Simulation summary

With LDA (VWN), we obtain for TiVS$_3$Se in P3m1 a mean density of states in a window of roughly ±0.2 eV centred on E$_F$ of 0.605 states/eV per atom, a spin polarisation near the Fermi level of -16.65 % and a maximum site-projected spin moment of 0.289 μ_B.

Calculations on Ge3Si3N8 in R3 (-0.5% uniaxial strain along [0001]) with PBE yield a volume per atom of 10.6 Å3/atom.

With r2SCAN, we obtain for zirconium titanium tantalum silicide (ZrTiTa$_2$Si$_2$) in Amm2 a unit-cell parameter a of 4.525 Å, a unit-cell edge length b of 3.665 Å, a c lattice constant of 12.24 Å, a D$_{calc}$ of 9.118 g cm⁻³, a mean NN distance of 2.602 Å and a minimum distance from Si to its nearest neighbors of 2.540 Å.

Experiment gives unstrained InFeO3 (P63/mmc) a volume of 11.67 Å³/atom (296 K, diffraction). Calculations on InFeO3 in P63/mmc (-1% biaxial strain in the (0001) plane) with PBEsol yield a volume per atom of 11.1 Å3/atom.

Calculations on strontium manganese arsenide (SrMn$_2$As$_2$) in P$\bar{3}$m1 (no spin) with PBEsol yield a theoretical E$_{gap}$ of 0.00 eV.

Calculations on CuRhAl intermetallic in P3m1 with MACE-MPA-0 (machine-learned potential) (remark: without LO-TO splitting) yield a maximum zone-center phonon frequency (no LO-TO splitting) of 318 cm^-1.

Calculations on Ge2SSe3 in C2 (+2% biaxial strain in the (100) plane) with PBE yield a strain energy of 0.865 meV atom⁻¹ and an average in-plane normal stress (+ tensile, − compressive) of 0.288 GPa.

Calculations on indium gallium phosphide (In$_3$GaP$_4$) in Cm (+1.5% biaxial strain in the (001) plane, other dimensions held) with r2SCAN yield an effective mass of electrons of 0.07 m₀.

With PBE, we obtain for CdCrSeTe in R3m a mean density of states in a window of roughly ±0.2 eV centred on E$_F$ of 0.491 states/eV per atom, an avg. Fermi velocity v$_F$ of 3.130 10⁵ m/s, a spin polarisation near the Fermi level of 100 % and a maximum site-projected spin moment of 3.824 μ_B.

Calculations on RhCo intermetallic in P4/mmm with PBEsol (remark: doubtful: it includes the strain energy of another functional's geometry) yield an energy difference ΔE with respect to the R$\bar{3}$m ordered configuration of 2.609 meV atom⁻¹.

Experimentally, RuTa (Pm-3m) has a volume of 16.19 Å³/atom (diffraction). With r2SCAN, we obtain for B2 RuTa in Pm$\bar{3}$m a volume per atom of 15.8 Å3/atom.

Calculations on Ge-IV (at 4 GPa) with LDA yield a mean density of states in a window of roughly ±0.2 eV centred on E$_F$ of 0.189 states/eV per atom.

With PBE, we obtain for zirconium titanium oxide (Zr$_3$TiO$_8$) in C222 (-2.25% biaxial strain in the (100) plane) a theoretical E$_{gap}$ of 2.92 eV.

Calculations on yttrium titanium copper oxide (YTi$_4$Cu$_3$O$_{12}$) in Im$\bar{3}$ (-0.8% uniaxial strain along [111]) with PBE (remark: doubtful: the average over energy may be far from the value at the Fermi level itself, and can even change the other way) yield a spin polarisation near the Fermi level of -73.90 %.

Calculations on tin zirconium niobium sulfide (SnZrNb$_2$S$_8$) in P3m1 (-1.6% biaxial strain in the (0001) plane) with LDA yield a mean density of states in a window of roughly ±0.4 eV centred on E$_F$ of 0.328 states/eV per atom.

Calculations on Ga$_3$AlN$_2$Sb$_2$ in Cmm2 with PET-MAD-S 1.6 (machine-learned potential) (remark: without LO-TO splitting) yield a maximum zone-center phonon frequency (no LO-TO splitting) of 679 cm^-1.

Calculations on WMoSTe$_3$ in P3m1 with rev-vdW-DF2 yield a unit-cell parameter a of 3.436 Å, a c lattice constant of 13.67 Å, a D$_{calc}$ of 8.255 g cm⁻³, a mean NN distance of 2.633 Å, a minimum distance from S to its nearest neighbors of 2.461 Å and a maximum first-shell S–neighbour separation r$_{max}$ of 2.461 Å.

In the lab, Ca3SnO (Pm-3m) shows a = 4.827 Å (single crystal, 295 K, single-crystal X-ray diffraction). With PBE, we obtain for antiperovskite Ca$_3$SnO a unit-cell parameter a of 4.842 Å, a D$_{calc}$ of 3.729 g cm⁻³ and a mean NN distance of 2.622 Å.

Calculations on cadmium hafnium tin oxide (Cd$_4$HfSnO$_8$) in P2/m (+1% biaxial strain in the (010) plane, other dimensions held) with PBE yield a mean NN distance of 2.163 Å, a minimum distance from Cd to its nearest neighbors of 2.273 Å and a maximum first-shell Cd–neighbour separation r$_{max}$ of 2.757 Å.

Calculations on CoAl$_3$ intermetallic in Pm$\bar{3}$m (+1.2% uniaxial strain along [111]) with EAM (force field) yield a volume per atom of 14.5 Å3/atom.

Calculations on NiFe in R-3m with r2SCAN (remark: doubtful: it includes the strain energy of another functional's geometry) yield a structural energy difference relative to the P4/mmm form of 106.8 meV atom⁻¹.

Calculations on L12 Pt$_3$Ni with LDA (remark: doubtful) yield a spin polarisation near the Fermi level of -31.92 %.

Calculations on a 2D slab of ReSSe with revPBE yield a mean density of states in a window of roughly ±0.2 eV centred on E$_F$ of 0.544 states/eV per atom.

Calculations on sodium lanthanum iodide (NaLaI$_4$) in Pmc2$_1$ with vdW-DF-cx (remark: doubtful: it includes the strain energy of another functional's geometry) yield a formation energy of -1.84 eV atom⁻¹.

Calculations on NaYAsBr in R3m with PET-OMAD-S (machine-learned potential) yield a volume per atom of 26.5 Å3/atom.

Calculations on NiAg$_3$ intermetallic in P4/mmm (-1% uniaxial strain along [110]) with PBEsol yield a mean lateral strain ε$_{lat}$ of 0.427 %.

With PBEsol, we obtain for PbSiGe$_2$ in R3m (-3% uniaxial strain along [1-100]) a unit-cell parameter a of 4.081 Å, a c lattice constant of 20.93 Å, a D$_{calc}$ of 6.157 g cm⁻³, a mean NN distance of 2.467 Å, a minimum distance from Ge to its nearest neighbors of 2.381 Å and a maximum first-shell Ge–neighbour separation r$_{max}$ of 2.737 Å.

With PBE, we obtain for sodium osmium calcium oxide (NaOsCa$_2$O$_6$) in Fm$\bar{3}$m a D$_{calc}$ of 4.971 g cm⁻³, a mean NN distance of 2.103 Å, a unit-cell parameter a of 8.043 Å and an avg. NN distance at the Na site (6 neighbors) of 2.136 Å.

Calculations on ZrPCl in P3m1 with r2SCAN+rVV10 yield a volume per atom of 23.9 Å3/atom.

Calculations on Mo$_2$PtNi intermetallic in Pmmm with PBEsol yield a volume per atom of 13.9 Å3/atom.

Experimentally, KBe2BO3F2 (R32) has a refractive index of 1.41 (at 400 nm, along c) and a size of the birefringence of 0.088 (at 400 nm, optically negative). With PBEsol, we obtain for KBe$_2$BO$_3$F$_2$ in R$\bar{3}$c a wavenumber of the lowest-lying optical phonon at the Brillouin zone centre (negative if imaginary) of 53.19 cm^-1, an average electronic part of the relative permittivity of 2.221, a directionally averaged long-wavelength refractive index of 1.490 and a Δn (n$_e$ − n$_o$) of -0.092.

Calculations on tin silicide (SnSi$_2$) in I$\bar{4}$m2 (-0.8% biaxial strain in the (110) plane) with r2SCAN (remark: without LO-TO splitting) yield a maximum zone-center phonon frequency (no LO-TO splitting) of 447 cm^-1.